Calculated properties

Calculations on PbB2S4 (space group #97) with r²SCAN yield a bulk modulus of 52 GPa.
With SevenNet-l3i5 (machine-learned potential), we obtain for RuCs2F6 (space group #164) a bulk modulus of 20 GPa.
Calculations on SnZn2Co4Fe (space group #123) with PBEsol yield a bulk modulus of 189 GPa.
With MACE-MPA-0 (machine-learned potential), we obtain for double perovskite MoCoBa2O6 a bulk modulus of 110 GPa.
Experimentally, CrSi2 (P6222) has a bulk modulus of 172 GPa (single crystal). Calculations on chromium disilicide (space group #70) with PBEsol yield a bulk modulus of 211 GPa.
With r²SCAN, we obtain for InAg7 (space group #47) (on the lattice of Ag7Al) a bulk modulus of 129 GPa.
Calculations on CdAg2SiSe3Te (space group #8) with MACE-MPA-0 (machine-learned potential) yield a bulk modulus of 41 GPa.
With PET-OMat-S (machine-learned potential), we obtain for NbSr3N3 (space group #63) a bulk modulus of 68 GPa.
In experiments on TaB2 (AlB2-type hexagonal, P6/mmm), the bulk modulus is 336.3 GPa (powder, equation of state from high-pressure X-ray diffraction). Calculations on hexagonal tantalum diboride (on the lattice of MoB2) with r²SCAN yield a bulk modulus of 371 GPa.
With SevenNet-l3i5 (machine-learned potential), we obtain for Sn4C5 (space group #12) a bulk modulus of 120 GPa.
Calculations on Ga2ScLuO6 (space group #147) with MACE-MPA-0 (machine-learned potential) yield a bulk modulus of 166 GPa.
Calculations on tritin tetraoxide (space group #55) with MACE-MPA-0 (machine-learned potential) yield a bulk modulus of 46 GPa.